Simulation summary

- ordered RuSe₀.₅S₁.₅ in P2₁, #4: DFT (r2SCAN) r2SCAN electronic dielectric constant 14.99
- copper mercury indium sulfide CuHg₂InS₄ in I4̄, #82, (103) surface: r²SCAN+rVV10 surface energy 0.58 J/m^2
- (0001) 1T-TaS₂ surface: DFT (r2SCAN) work function φ 5.17 eV; vs measured: TaS2 (P-3m1): work function = 5.2 eV
- Er4Ni3Ge in Pmm2: DFT (r2SCAN) bulk modulus B_0 87 GPa
- Rb2C2O4 in Pbam: DFT (r2SCAN) crystal density 3.35 g cm⁻³, energy relative to competing phases 30 meV/atom, cohesive energy E_c 5.16 eV atom⁻¹
- hafnium titanium carbide HfTi₅C₅ in C2/m, #12: DFT (PBEsol) net magnetization 0.00 μB per atom
- Sc₄SbTe₄ in C2/m, #12: DFT (r2SCAN) calculated E_gap 0.00 eV
- tetragonal scheelite BiVO₄ in I4₁/a, #88: an optimally tuned hybrid with spin-orbit coupling calculated E_gap 3.18 eV
- Na3MoO4 in Pmn21: r²SCAN+U crystal density 3.07 g cm⁻³, energy relative to competing phases 60 meV/atom
- Cr8TiMo7F48 in R-3: r²SCAN+U shear modulus μ 31 GPa, modulus of elasticity in tension 71 GPa
- AlB2-type ThNi₂: DFT (r2SCAN) v_F (rms) 3.66 10⁵ m/s, plasma frequency along the a axis 4.53 eV, plasma frequency along the b axis 4.53 eV, plasma frequency along the c axis 4.79 eV
- CdAlAsSe in R3m: hybrid DFT (HSE06) calculated smallest direct band-gap energy E_g,dir 2.01 eV
- GeSb₄Se₇ in P3̄m1, #164: hybrid DFT (HSE06) calculated E_gap 0.38 eV
- YHf₃BN₃ in Pm3̄m, #221: DFT (r2SCAN) net magnetization 0.00 μB per atom
- (011) BaIn₂Te₂S₂ surface in Cccm, #66: r²SCAN+rVV10 electron affinity χ from a semilocal functional 3.93 eV, semilocal ionisation potential IP = E_vac − E_V 5.93 eV
- ordered Sb₂Te₁.₅Se₁.₅ in R3m, #160: optB86b-vdW E_f -0.20 eV atom⁻¹